## hexagonal WSi2 (P6222)
DFT (PBE) results
remark: without LO-TO splitting
highest optical phonon frequency at Γ: 407 cm⁻¹
measured: WSi2 (I4/mmm): highest zone-centre phonon 450 cm⁻¹ (film, Raman scattering)

## cubic NaSr2O6Cl (Fm-3m, no. 225)
PBE+D3(BJ) results
calculated Eg^dir: 1.273 eV

## YPtSb (F-43m)
SevenNet-l3i5 (machine-learned potential) results
volume per atom: 24.2 Å^3/atom
measured: volume 23.05 Å³/atom (diffraction)

## monoclinic RuIrO4 (P21/c, no. 14), -3% biaxial strain parallel to (001)
DFT (r2SCAN) results
density of states within about 0.4 eV of the Fermi energy: 0.535 states/eV per atom
strain-induced change in total energy: 29.62 meV atom⁻¹
mean in-plane stress (negative in compression): -16.40 GPa

## orthorhombic GaB3N2P2 (Pmm2, no. 25)
DFT-LDA results
calculated Eg^dir: 1.366 eV

## HfVSe2Te2, sheet, uniaxial strain of +2% parallel to the shortest primitive vector
DFT (PBEsol) results
density of states within about 0.2 eV of the Fermi energy: 0.586 states/eV per atom
spin polarisation near the Fermi level: 74.79 %
highest spin moment of any atom: 1.484 Bohr magnetons

## cubic iron (I-43m, no. 217)
PET-OMat-S (machine-learned potential) results
volume per atom: 10.7 Å^3/atom
measured: Fe (Im-3m): volume 11.78 Å³/atom (298 K, diffraction)

## Suzuki-type Li6MgCl8 (Fm-3m)
DFT (PBE) results
calculated Eg^dir: 6.020 eV